Within GGA-PBEsol, sulfur replacing carbon in NbC (columbium carbide) [No. 139] (6.25% S-doped, under +1.6% (001) epitaxial strain) is found to have a lattice parameter a of 3.196 Å, a c-axis lattice parameter of 4.482 Å, an average distance from the dopant site to its 6 nearest neighbors of 2.460 Å and a relative change in mean atomic volume of 1.389 %.
Hf₃ZrCN₃ [No. 160] was studied in GGA-PBE, where its lattice parameter a equals 3.240 Å and its c-axis lattice parameter equals 31.75 Å.
Bismuth replacing selenium in Pb₃Se₂Te [No. 12] (substituted fraction x = 1/10) was studied in GGA-PBE, where its lattice parameter a equals 7.835 Å, its cell parameter along the b axis equals 13.46 Å, its c-axis lattice parameter equals 4.473 Å, its average distance from the dopant site to its 6 nearest neighbors equals 3.211 Å and its relative change in mean atomic volume equals 0.794 %.
Within GGA-PBEsol, Ba₂Bi₃ [No. 71] is found to have a lattice parameter a of 4.792 Å, a cell parameter along the b axis of 7.803 Å, a c-axis lattice parameter of 10.12 Å, a D_calc of 7.916 g/cm^3, a mean nearest-neighbour (NN) spacing of 3.400 Å and a minimum atomic pair distance r_min of 3.211 Å. Experiment gives Ba2Bi3 (Immm) a = 4.819, b = 7.989, c = 9.982 Å (293 K, diffraction, on the paper's own axes).
Within GGA-PBEsol, CaCu5-type GdCo₅ (remark: not the ground state) is found to have a lattice parameter a of 4.842 Å and a c-axis lattice parameter of 3.910 Å. In the lab, GdCo5 (P6/mmm) shows a = 4.979, c = 3.972 Å (CaCu5 type).
wolframite nickel tungsten oxide was studied in GGA-PBEsol, where its lattice parameter a equals 4.532 Å, its cell parameter along the b axis equals 5.625 Å, its c-axis lattice parameter equals 4.907 Å, its D_calc equals 8.137 g/cm^3, its mean nearest-neighbour (NN) spacing equals 1.885 Å and its cell angle beta (conventional cell) equals 90.05 degrees. As measured, NiWO4 (P2/c) has a = 4.599, c = 4.907 Å (monoclinic wolframite, diffraction, on the paper's own axes).
Within GGA-PBE, ZrRuSi [No. 189] is found to have a lattice parameter a of 6.702 Å, a c-axis lattice parameter of 3.709 Å, a D_calc of 7.609 g/cm^3, a mean nearest-neighbour (NN) spacing of 2.587 Å and an average distance d_avg from Si to the 9 nearest atoms of 2.651 Å. When it is measured, a = 6.684, c = 3.672 Å (diffraction).
Within GGA-PBEsol, a (001) film of Ti₂Zn (ca. 11 Å thick) is found to have a lattice parameter a of 2.964 Å, a mean nearest-neighbour (NN) spacing of 2.702 Å and a thickness d from the bottommost to the topmost atom of 8.705 Å.
Within r2SCAN+rVV10, aluminum replacing tin in SnSb₂Se₂Te₂ [No. 160] (substituted fraction x = 1/4) is found to have a lattice parameter a of 4.165 Å, a c-axis lattice parameter of 41.03 Å, an average distance from the dopant site to its 3 nearest neighbors of 2.469 Å and a relative change in mean atomic volume of -1.927 %.
Within DFT-LDA, TiNbAlC [No. 164] is found to have a lattice parameter a of 3.043 Å and a c-axis lattice parameter of 13.65 Å.
Gallium replacing silicon (site 2 of 7) in ordered Ge₀.₃Si₀.₇ [No. 8] (substituted fraction x = 1/21) was studied in GGA-PBE, where its lattice parameter a equals 6.824 Å, its cell parameter along the b axis equals 3.943 Å, its c-axis lattice parameter equals 16.18 Å, its average distance from the dopant site to its 4 nearest neighbors equals 2.444 Å and its relative change in mean atomic volume equals 0.551 %.
Within GGA-PBE, silver replacing silicon in ordered Ge₀.₅Si₀.₅O₂ [No. 65] (substituted fraction x = 1/4) is found to have a lattice parameter a of 6.281 Å, a cell parameter along the b axis of 6.273 Å, a c-axis lattice parameter of 2.875 Å, an average distance from the dopant site to its 6 nearest neighbors of 2.035 Å and a relative change in mean atomic volume of 5.742 %.
Sulfur replacing tellurium (next to 2 Bi and 1 Sb) in Sc₂BiSbSe₄Te₂ [No. 1] (substituted fraction x = 1/6) was studied in PBE+D3(BJ), where its lattice parameter a equals 3.983 Å, its cell parameter along the b axis equals 6.899 Å, its c-axis lattice parameter equals 9.867 Å, its average distance from the dopant site to its 3 nearest neighbors equals 2.667 Å and its relative change in mean atomic volume equals -1.038 %.
Palladium replacing ruthenium in RuNiSi₄ [No. 123] (substituted fraction x = 1/4) was studied in GGA-PBEsol, where its lattice parameter a equals 3.866 Å, its c-axis lattice parameter equals 5.618 Å, its average distance from the dopant site to its 8 nearest neighbors equals 2.475 Å and its relative change in mean atomic volume equals 0.809 %.
Phosphorus replacing sulfur (site 2 of 4) in a sheet of Sn₃S₄Se₂ (substituted fraction x = 1/12) was studied in GGA-PBEsol, where its lattice parameter a equals 3.709 Å, its cell parameter along the b axis equals 19.02 Å, its thickness d from the bottommost to the topmost atom equals 3.238 Å, its average distance from the dopant site to its 3 nearest neighbors equals 2.610 Å and its change in the in-plane area per atom equals -0.821 %.
Within GGA-PBEsol, phosphorus replacing selenium in ordered Sn₀.₅Ge₀.₅S₀.₅Se₀.₅ [No. 160] (doped with 25% phosphorus) is found to have a lattice parameter a of 3.947 Å, a c-axis lattice parameter of 19.47 Å, an average distance from the dopant site to its 6 nearest neighbors of 2.739 Å and a relative change in mean atomic volume of -3.877 %.